crystal & symmetry & case & lab value & theory & remark & calculated energy band gap [eV] \\
\hline
SiGe2N4 & P21/m & (010) surface, 6.0 Å film & - & PBE0@PBE & - & 3.34 \\
YNbO4 & Imm2, #44 & - & YNbO4 (monoclinic fergusonite, C2/c): band gap = 4.55 eV (powder, UV-vis diffuse reflectance) & GGA-PBE & - & 3.86 \\
SnSi3O8 & C2/m, #12 & - & - & PBE0@PBE & - & 6.22 \\
rhombohedral LiNbO3(11-20) surface & R3c, #161 & 10.4 Å thick film & bulk LiNbO3 (R3c): band gap = 4.0 eV (approximate) & PW91 & - & 3.15 \\
AgW & Pm-3m, #221 & - & - & r²SCAN & - & 0.00 \\
GaAlN2 & P4/mmm & (110) surface, 16.6 Å film & - & HSE06@PBE & - & 2.00 \\
C & R-3m, #166 & nanosheet, 1 ML & C (graphene, P6/mmm): band gap = 0.26 eV (film, epitaxial monolayer on SiC, substrate-induced gap) & optB88-vdW & - & 0.00 \\
TaNi2 & I4/mmm & (110) surface, 11.2 Å film & - & GGA-PBE & - & 0.00 \\
WMo2S2Se4 & Cm, #8 & nanosheet, 1 ML & - & HSE06@PBE & - & 2.18 \\
BeIBr & Ima2, #46 & - & - & r2SCAN+D3(BJ) & - & 4.97 \\
delta-GaSe & - & nanosheet, 3 ML & GaSe (P63mc): band gap = 2.3 eV (film, 3 layers, 77 K, scanning tunnelling spectroscopy) & HSE06@PBE & - & 2.12 \\
Ag2O3(010) surface & Fdd2, #43 & 12.9 Å thick film & - & r2SCANh+D4 & doubtful: the step to a band edge, which was taken from another method's bands, may not hold here & 1.07 \\